Simulation summary

## Cu4Zn4Al (space group I4/mmm), (100) surface, 7.8 Å film
DFT (LDA) results
remark: doubtful
density of states N(E) averaged over approximately EF ± 0.2 eV: 0.431 states/eV per atom

## monoclinic Al2Pd2Zn3 (space group C2/m, #12)
DFT (LDA) results
theoretical band gap Eg: 0.00 eV

## monoclinic Ge4LuSc3 (space group Cm, #8)
DFT-r2SCAN results
mean nearest-neighbour (NN) distance of scandium for a coordination number of 7: 2.881 Å
mean nearest-neighbour (NN) distance of lutetium for a coordination number of 7: 2.892 Å

## AgGa4Al3 (space group P-1), neutral Al vacancy (10-fold site), 32-atom cell, from the pure elements
DFT-HSE06 results
remark: doubtful: it includes the strain energy of another functional's geometry
formation energy: -0.03 eV

## LaPtAs (space group P63/mmc), Ag substituting for Pt, 1 in 8
MS-PBEl results
remark: doubtful: it includes the strain energy of another functional's geometry
ΔE_sub: 1.45 eV

## Al2Mo2Ti, (100)-oriented film, about 10 Å thick, orientation given in the ordered crystal's axes, with cobalt in place of the outermost aluminum
DFT-HSE06 results
magnetization M: 0.36 μB/atom

## orthorhombic HfO3Sr (space group Pnma, #62), Ba on the Sr site, 1 of 8 replaced
DFT-r2SCAN results
lattice parameter along the a axis: 5.810 Å
lattice parameter b: 8.188 Å
c: 5.796 Å
doped-site bond distance d_avg, averaged over the 8 nearest neighbours: 2.808 Å
volume change per atom: 0.974 %

## rhombohedral perovskite GaLaO3
GW (G0W0 from HSE06) results
theoretical maximum gap around the Fermi energy: 6.181 eV
theoretical energy gap between occupied and unoccupied states: 6.181 eV
experiment: GaLaO3 (Pnma): band gap = 4.4 eV

## rhombohedral MgTe (space group R3m, #160), P on the Te site (site 3 of 3), 1 of 12 replaced
DFT-PBEsol results
remark: doubtful
M_tot per cell: 0.371 μB
maximum local spin moment: 0.095 μB

## monoclinic Au2Cs3I (space group C2/c, #15)
DFT-HSE06 results
remark: doubtful
direction-averaged hole mass mh (harmonic mean): 1.305 m_0

## Ni3In (space group P63/mmc), Fe substituting for Ni, 1 in 18
DFT-r2SCAN results
density of states N(E) averaged over approximately EF ± 0.4 eV: 0.805 states/eV per atom
degree of spin polarisation around EF: -36.06 %
M_tot per cell: 6.895 μB
maximum local spin moment: 3.115 μB

## Sr2Pt4Al3Si (space group C222)
DFT-HSE06 results
density of states N(E) averaged over approximately EF ± 0.4 eV: 0.411 states/eV per atom

## trigonal AsIn6N5 (space group P31m, #157), neutral As antisite on the In site (site 3 of 3), supercell size: 36 atoms
PBE0 results
theoretical maximum gap around the Fermi energy: 1.297 eV
theoretical energy gap between occupied and unoccupied states: 1.297 eV

## tetragonal ordered Ru2ZnSn0.5Ge0.5 (space group P4/mmm, #123)
BEEF-vdW results
density of states N(E) averaged over approximately EF ± 0.4 eV: 0.919 states/eV per atom

## orthorhombic GaN8Sc6Y (space group Pmm2, #25), neutral vacancy on the Sc sublattice (site 5 of 6), pure-element reservoirs, 32-atom supercell
r2SCAN+D3(BJ) results
remark: doubtful: it includes the strain energy of another functional's geometry
formation energy: 10.18 eV

## orthorhombic Ag3Se2TaTe2 (space group Cmm2, #35), Br on the Te site, 1 of 8 replaced
LC-ωPBE results
remark: doubtful
theoretical maximum gap around the Fermi energy: 6.225 eV